Simulation summary

At the HISS level, TiTaNbIr (F-43m) shows a calculated band gap of 0.0 eV.

According to HLE17, Ge2Si (P3m1) (-1.5% isotropic strain within the (0001) plane) has a calculated band gap of 0.9 eV.

According to DFT-HSE06, TiTa2Si2C5 (P3m1) ((11-20)-plane biaxial strain: -4.5%, cell clamped out of plane) has a calculated band gap of 0.0 eV.

According to rVV10, PtTeBr2 (P2_1/m) has a calculated band gap of 0.7 eV.

According to DFT-r2SCAN, ZrYC2 (P4/mmm) has a calculated band gap of 0.0 eV.

According to AM05, NiPtCuAl (Pmmm) has a calculated band gap of 0.0 eV.

According to evGW0@r2SCAN, HfNa2I6 (R-3) has a calculated band gap of 4.3 eV.

At the DFT-PBEsol level, Cd5Mg (P-62m) shows a calculated band gap of 0.0 eV.

According to DFT-HSE06, SrGa2S4 (I422) has a calculated band gap of 3.9 eV. When SrGa2S4 (orthorhombic, Fddd) is measured, the band gap is 4.4 eV.

According to r2SCANh, ordered SnS0.375Se0.125Te0.5 (R-3m) (remark: doubtful: the run may have ended in a false, metastable or unconverged electronic or spin state) has a calculated band gap of 0.3 eV.

At the SCAN level, ordered In0.8Al0.2N (R3m) ([1-100] axis strained uniaxially by -4.5%) (remark: doubtful: the gap is so narrow that the bands may be crossed or inverted) shows a calculated band gap of 0.1 eV.

According to DD-r2SCANH, AlB2N3 (Cm) (external pressure of 4 GPa) has a calculated band gap of 4.8 eV.

At the evGW@r2SCAN level, GaPOS3 (P1) shows a calculated band gap of 5.4 eV.

According to DFT-HSE06, K2LaAgI6 (P-3m1) has a calculated band gap of 3.6 eV.

At the B1WC level, ordered Al0.4Ga0.6Sb0.4As0.6 (Cm) shows a calculated band gap of 1.4 eV.

According to revM06, Ga2GeSe (I-42d) (external pressure of 6 GPa) has a calculated band gap of 3.2 eV.

According to DFT-HSE06, TiSrO3 (P2_1/m) has a calculated band gap of 5.8 eV. In experiments on TiSrO3 (cubic perovskite, Pm-3m), the band gap is 3.2 eV.

According to DFT-r2SCAN, InGaAlAs3 (P63mc) has a calculated band gap of 0.6 eV.

At the HSE06+D3(BJ) level, Au2AsPSe8 (P1) shows a calculated band gap of 1.3 eV.

At the HSE06+D3(BJ) level, 3R-WS2 (R3m) (+3% biaxial strain in the (0001) plane) shows a calculated band gap of 0.9 eV. In the lab, unstrained WS2 (3R, R3m) shows an optical gap of 2.07 eV.

At the N12 level, TlGa3Te4S4 (P1) shows a calculated band gap of 0.2 eV.

According to r2SCANh, Ga2Pb3O6 (I4/mmm) has a calculated band gap of 2.5 eV.

At the HSE12s+SOC level, Ca3InO (Pm-3m) shows a calculated band gap of 0.0 eV.

At the vdW-DF2 level, TiZrHfBa3O9 (P3m1) (+1% isotropic strain within the (0001) plane) shows a calculated band gap of 2.4 eV.

At the optB88-vdW level, Ge4Si3C (Pm) (-1.2% isotropic strain within the (100) plane) shows a calculated band gap of 0.0 eV.

According to WC, HfTa2W3 (P-3m1) (on the lattice of TiTa2W3) has a calculated band gap of 0.0 eV.

According to DFT-HSE06, CaBaOS (P6_3mc) has a calculated band gap of 4.5 eV.

According to OFR2, Mo2NbCN2 (Amm2) has a calculated band gap of 0.0 eV.

At the TM level, eta-Mn3N2 shows a calculated band gap of 0.0 eV.

At the HSEsol+SOC level, Al3In4P4As3 (R3m) shows a calculated band gap of 1.3 eV.

At the DSH level, TiSiC2 (P3m1) (external pressure of 3 GPa) shows a calculated band gap of 1.9 eV.

At the WC level, hexagonal LiO (P63/mmc) (-1% biaxial strain in the (11-20) plane) shows a calculated band gap of 2.2 eV. Measurements on unstrained LiO (P63/mmc) find an optical gap of 3.0 eV (powder, 295 K, UV/Vis diffuse reflectance).